DFT results

1. La4Ag8MgIn3 intermetallic (Pm-3m, No. 221): DFT (PBE) volume per atom 23.9 A^3/atom
2. hafnium zirconium titanium nitride (Hf2ZrTi2N5) (C2/m, No. 12), tin incorporated on the titanium sublattice, 1 in 6: r2SCAN+D3(BJ)-ATM+SOC density of states N(E) averaged over approximately E_F ± 0.4 eV 0.330 states/eV per atom
3. D023-ZrGa3 (I4/mmm), (100) surface, 4.0 Å film: DFT (PBE) specific surface energy 1.26 J/m²
4. nickel silicide (NiSi) (Pmmn, No. 59), (100)-oriented surface, 8.9 Å film: DFT (PBEsol) average nearest-neighbor distance 2.299 Å, height difference between the highest and lowest nuclei in the film 7.319 Å, shortest interatomic distance d_min 2.245 Å
5. Li3Bi (P63/mmc), (0001) surface, 4.3 Å film: PBE+D3(BJ) calculated minimum direct energy gap 1.111 eV
6. BN (P-6m2), sheet, 1 layer: vdW-DF-cx electron effective mass m* 0.89 m0
7. Zr2CS MAX phase (P63/mmc, No. 194), neutral carbon antisite on the sulfur site, 32-atom cell: DFT (LDA) density of states N(E) averaged over approximately E_F ± 0.4 eV 0.257 states/eV per atom
8. hafnium oxide (HfO2), (100)-oriented film, about 8 Å thick, with Se for the outermost O: DFT (PBEsol) ionization potential (IP) 5.68 eV
9. Si4CGe3 (Pm, No. 6), boron incorporated on the carbon sublattice (site 2 of 2), 1 in 4: DFT (r2SCAN) (remark: doubtful: it includes the strain energy of another functional's geometry) substitution energy -0.79 eV
10. indium aluminum nitride (InAlN2) (P3m1, No. 156), (11-20)-oriented surface, 8.3 Å film: DFT (PBE) ionization potential (IP) 5.31 eV
11. TiSnS3Se (P3m1, No. 156), vanadium incorporated on the titanium sublattice, 1 in 4: PBE+D3(BJ) cell parameter a 3.540 Å, length of lattice vector c 11.68 Å, average distance from the dopant site to its 6 nearest neighbors 2.476 Å, volume change per atom -0.880 %
12. In3Al2P3As2 (Cm), (010) surface, 8.2 Å film: HSE06@PBE CBM depth below vacuum 3.72 eV
13. Li2AuGa (F-43m), (110) surface, 4.4 Å film: DFT (r2SCAN) average nearest-neighbor distance 2.561 Å, height difference between the highest and lowest nuclei in the film 3.014 Å, shortest interatomic distance d_min 2.495 Å
14. gallium aluminum arsenide (Ga4AlAs5) (Cm, No. 8), (010)-oriented surface, 8.0 Å film: DFT (PBEsol) calculated E_g 1.02 eV [measured: Al0.2Ga0.8As (alloy, F-43m): band gap 1.7 eV (film, host layers of quantum well solar cell)]
15. Ag, (001)-oriented film, about 10 Å thick, with Ti for the outermost Ag: DFT (r2SCAN) density of states N(E) averaged over approximately E_F ± 0.2 eV 0.589 states/eV per atom, spin polarisation of the electronic states near the Fermi level 41.58 %, maximum atom-resolved spin moment 1.507 Bohr magnetons
16. Pd2Pt2Br7Cl, nanosheet: DFT (PBEsol) (remark: doubtful) CBM depth below vacuum 4.72 eV
17. BaSrTiNbO6 (F-43m, No. 216): MACE-MPA-0 (machine-learned potential) volume per atom 13.4 A^3/atom
18. diamond-cubic Ge (Fd-3m, No. 227), (001)-oriented surface, 5.7 Å film, hydrogen-capped: PBE+D3(BJ) CBM depth below vacuum 3.28 eV
19. Hf2S (P63/mmc), (10-10) surface, 5.9 Å film: DFT (PBE) density of states N(E) averaged over approximately E_F ± 0.2 eV 1.237 states/eV per atom
20. Ba3SrH6N2Se12 (P-6, No. 174), sulfur incorporated on the selenium sublattice (2-fold site), 1 in 12: PET-OMat-S+D3(BJ) (machine-learned potential) substitution energy -0.41 eV
21. vacancy-ordered double perovskite Cs2PtCl6: DFT (PBEsol) volume per atom 29.4 A^3/atom [measured: volume 29.41 Å³/atom (diffraction)]
22. tungsten molybdenum sulfide (WMoS4), nanosheet: DFT (r2SCAN) ionization potential (IP) 6.00 eV
23. Hf2TeSe3 (P-3m1, No. 164): DFT (PBEsol) density of states N(E) averaged over approximately E_F ± 0.4 eV 0.172 states/eV per atom
24. Mg2SnSiN4 (I-4, No. 82), neutral silicon antisite on the tin site, 32-atom cell, from the pure elements: DFT (PBEsol) E_form -2.89 eV
25. indium aluminum antimonide (In2AlSb3) (P3m1, No. 156), (11-20)-oriented surface, 4.5 Å film: DFT (PBE) (remark: doubtful: it includes the strain energy of another functional's geometry) specific surface energy 0.35 J/m²
26. SnGeS2 (Pmc21, No. 26), nanosheet, 2 layers: PBE0@PBE (remark: doubtful) CBM depth below vacuum 3.45 eV
27. β-Ti3Au (Pm-3n), neutral Ti-on-Au antisite, 32-atom cell: DFT (PBEsol) density of states N(E) averaged over approximately E_F ± 0.4 eV 1.213 states/eV per atom
28. SnGe2N4 (P21/m, No. 11): HSE06+D3(BJ)-ATM (remark: doubtful: it includes the strain energy of another functional's geometry) energy relative to the composition-weighted average of Ge3N4 and Sn3N4 in their P63/m forms 36.56 meV atom⁻¹
29. CuAl2-type FeGe2, (101)-oriented surface, 7.5 Å film: DFT (PBE) (remark: not the ground state; doubtful: it includes the strain energy of another functional's geometry) specific surface energy 0.99 J/m²
30. Heusler LiAg2Sn: DFT (r2SCAN) density of states N(E) averaged over approximately E_F ± 0.4 eV 0.239 states/eV per atom
31. cesium indium bismuth chloride (Cs2InBiCl6) (Fm-3m, No. 225): PBE+D3(BJ) (remark: doubtful: it includes the strain energy of another functional's geometry) heat of formation -1.54 eV atom⁻¹
32. aluminum indium gallium nitride (AlIn2GaN4) (P-42m, No. 111): DFT (LDA) G_H 79.48 GPa, VRH Young's modulus 206.3 GPa, isotropic Poisson ratio (VRH) 0.298, empirically predicted hardness H_V 12.00 GPa, longitudinal sound speed in the polycrystalline material 6.676 km/s, polycrystalline transverse sound velocity 3.583 km/s